crystal  space group  system  functional  result  experiment
Co2Pt3  R-3m  on the lattice of Ir2Pt3  DFT-r2SCAN  DOS within ~0.2 eV of E<sub>F</sub> 1.037 states/eV per atom; DOS spin polarization near E<sub>F</sub> -44.25 %; largest on-site spin moment 2.128 Bohr magnetons  -
Co<sub>7</sub>Zr  P-6m2  on the lattice of TiCo7  DFT-r2SCAN  DOS within ~0.2 eV of E<sub>F</sub> 0.877 states/eV per atom; DOS spin polarization near E<sub>F</sub> -68.81 %; modulus of rigidity (Hill average) 25.57 GPa; Young's modulus (Voigt–Reuss–Hill average) 74.13 GPa; elastic stiffness coefficient c<sub>11</sub> 292.3 GPa; elastic stiffness coefficient c<sub>12</sub> 289.0 GPa  -
nickel trialuminide  Pmmm  +1.6% biaxial strain in the (001) plane  vdW-DF  DOS within ~0.2 eV of E<sub>F</sub> 0.446 states/eV per atom; ⟨v<sub>F</sub>⟩ 7.270 10⁵ m/s  -
Mn<sub>2</sub>NbSc  P4/mmm  -  PBEsol+SOC  DOS within ~0.2 eV of E<sub>F</sub> 1.063 states/eV per atom; largest on-site spin moment 0.903 Bohr magnetons; largest single-atom μ<sub>orb</sub> (magnitude) 0.021 Bohr magnetons  -
Cu<sub>2</sub>AuGeTe<sub>4</sub>  I-42m  +2% biaxial strain in the (001) plane  DFT-PBEsol  DOS within ~0.2 eV of E<sub>F</sub> 0.467 states/eV per atom; ΔE vs. the undeformed cell 3.582 meV/atom; direction-averaged in-plane stress σ<sub>ip</sub> (positive for tension) 1.041 GPa  -
Cu<sub>2</sub>LuLaO<sub>5</sub>  Cm  -  DFT-r2SCAN  DOS within ~0.2 eV of E<sub>F</sub> 0.290 states/eV per atom  -
fcc copper  -  -  WC  DOS within ~0.2 eV of E<sub>F</sub> 0.285 states/eV per atom; ⟨v<sub>F</sub>⟩ 11.35 10⁵ m/s; modulus of rigidity (Hill average) 61.98 GPa; Young's modulus (Voigt–Reuss–Hill average) 165.8 GPa; elastic stiffness coefficient c<sub>11</sub> 211.6 GPa; elastic stiffness coefficient c<sub>12</sub> 148.9 GPa  shear modulus 45 GPa (291 K), Young's modulus 125 GPa (annealed), C11 168.7 GPa (fcc, 300 K, resonant ultrasound spectroscopy), C12 124.9 GPa (0 K, adiabatic)
Ir<sub>4</sub>B  R-3m  -  DFT (LDA)  DOS within ~0.2 eV of E<sub>F</sub> 0.945 states/eV per atom  -
CuRhSc<sub>2</sub>  Fm-3m  -  r²SCAN+SOC  DOS within ~0.2 eV of E<sub>F</sub> 0.617 states/eV per atom; ⟨v<sub>F</sub>⟩ 5.563 10⁵ m/s  -
GaIn<sub>3</sub>NAs<sub>3</sub>  R3m  at 8 GPa  DFT-r2SCAN  DOS within ~0.2 eV of E<sub>F</sub> 0.110 states/eV per atom  -
DyCoAl$_{2}$ intermetallic  Cmcm  -  PBEsol+U  DOS within ~0.2 eV of E<sub>F</sub> 0.611 states/eV per atom; DOS spin polarization near E<sub>F</sub> 9.09 %; largest on-site spin moment 5.019 Bohr magnetons  -
GaAl<sub>2</sub>Mg  I-4m2  -  SCAN  DOS within ~0.2 eV of E<sub>F</sub> 0.350 states/eV per atom; ⟨v<sub>F</sub>⟩ 12.74 10⁵ m/s  -
NiPd3Te6  Cm  on the lattice of Pd3PtTe6  DFT (LDA)  DOS within ~0.2 eV of E<sub>F</sub> 0.452 states/eV per atom  -
Ni<sub>3</sub>Pt<sub>2</sub>CoFe<sub>2</sub>  Pmmm  at 16 GPa  revTPSS  DOS within ~0.2 eV of E<sub>F</sub> 0.567 states/eV per atom; DOS spin polarization near E<sub>F</sub> -39.61 %; largest on-site spin moment 2.935 Bohr magnetons  -
In<sub>2</sub>Au<sub>2</sub>Ni  P-3m1  -  DFT-PBEsol  DOS within ~0.2 eV of E<sub>F</sub> 0.521 states/eV per atom  -
InMn<sub>3</sub>Zr<sub>2</sub>  R-3m  at 5 GPa  DFT-PBEsol  DOS within ~0.2 eV of E<sub>F</sub> 1.060 states/eV per atom  -
SnInSc<sub>4</sub>C<sub>2</sub>  P-6m2  -  DFT-r2SCAN  DOS within ~0.2 eV of E<sub>F</sub> 0.308 states/eV per atom; modulus of rigidity (Hill average) 63.83 GPa; Young's modulus (Voigt–Reuss–Hill average) 156.6 GPa; elastic stiffness coefficient c<sub>11</sub> 190.5 GPa; elastic stiffness coefficient c<sub>12</sub> 65.27 GPa; elastic stiffness coefficient c<sub>13</sub> 37.42 GPa  -
Pd<sub>2</sub>BaSb<sub>2</sub>  I4/mmm  +3.6% uniaxial strain along [100]  WC  DOS within ~0.2 eV of E<sub>F</sub> 0.431 states/eV per atom  -
Sn<sub>3</sub>Ru<sub>7</sub>  C2/m  -  DFT-r2SCAN  DOS within ~0.2 eV of E<sub>F</sub> 1.061 states/eV per atom  -
VTi<sub>2</sub>Si<sub>3</sub>  Amm2  -1% biaxial strain in the (010) plane  DFT-r2SCAN  DOS within ~0.2 eV of E<sub>F</sub> 0.576 states/eV per atom; ΔE vs. the undeformed cell 2.242 meV/atom; direction-averaged in-plane stress σ<sub>ip</sub> (positive for tension) -2.343 GPa  -
CoIrNi2Cu2  C2/m  on the lattice of CoIrPt2Cu2  rMS-RPBEl  DOS within ~0.2 eV of E<sub>F</sub> 1.052 states/eV per atom; DOS spin polarization near E<sub>F</sub> -46.51 %; largest on-site spin moment 2.091 Bohr magnetons  -
Cu<sub>2</sub>Hf  I4/mmm  -  DFT-r2SCAN  DOS within ~0.2 eV of E<sub>F</sub> 0.472 states/eV per atom; ⟨v<sub>F</sub>⟩ 2.674 10⁵ m/s  -
Al<sub>4</sub>FeMn<sub>3</sub>  P4/mmm  -4.5% uniaxial strain along [001], other dimensions held  DFT-r2SCAN  DOS within ~0.2 eV of E<sub>F</sub> 0.549 states/eV per atom; DOS spin polarization near E<sub>F</sub> -59.20 %; largest on-site spin moment 2.289 Bohr magnetons  -
Sn<sub>2</sub>Au<sub>2</sub>YCa  P-3m1  -  AM05  DOS within ~0.2 eV of E<sub>F</sub> 0.480 states/eV per atom  -